Cs3HgBr5 (Pnma): theory against experiment

### Volume
| source | value | notes |
|---|---|---|
| r2SCAN+rVV10 | 39.6 Å³/atom | calculated |
| experiment | 40.47 Å³/atom | diffraction |